DFT results

1. CuSnO2 (P4mm): PBE+D3(BJ) lowest ω_opt(Γ) (< 0 if imaginary) 148.9 cm⁻¹
2. Mn6 Sc1 Sn6 (P6/mmm): r2SCAN electronic DOS in a window of about ±0.4 eV centered on the Fermi energy 0.695 states/eV per atom, electron spin polarization in an energy window around E_F -29.27 %, maximum local spin moment 3.155 μB; vs lab value: ordered moment 2.19 μB (for Mn, 2 K, neutron diffraction)
3. F4 Hg1 Rb2 (I4/mmm), pressure: 1.5 GPa: r2SCAN orientationally averaged effective hole mass (harmonic average) 0.823 m0
4. ordered Mg0.25Zn0.75O (Pmm2): BLYP+D3 electron effective mass m* 0.22 m0
5. Cd3 Mg1 S6 Zn2 (P3m1), uniaxial strain ∥ [1-100]: -0.75%: PBE E(ε) − E(0) 0.257 meV atom⁻¹, longitudinal stress in uniaxial tension (+) or compression (−) -0.418 GPa
6. delta-tungsten mononitride, pressure: 4 GPa: PBE lowest ω_opt(Γ) (< 0 if imaginary) 464.5 cm⁻¹
7. ordered Zr0.25Ti0.75O2 (C222): PBE formation enthalpy -3.15 eV/atom
8. MoWO6 (P4mm): PBE0@PBE theoretical E_g^dir 2.374 eV
9. GaAs (P63/mmc): LDA (remark: doubtful) electronic DOS in a window of about ±0.2 eV centered on the Fermi energy 0.185 states/eV per atom
10. As1 Co1 I1 Ni1 (P3m1), with the lattice vectors of CoNiPI: rSCAN theoretical energy band gap 0.00 eV
11. cobalt sulfoantimonide (CoSbS) (P213): PBEsol electron effective mass m* 6.34 m0
12. Co20Al3B6 (Fm-3m): PBE theoretical E_g sampled on the k-grid (possibly larger than the full-zone gap, set to 0 when less than 0.1 eV) 0.00 eV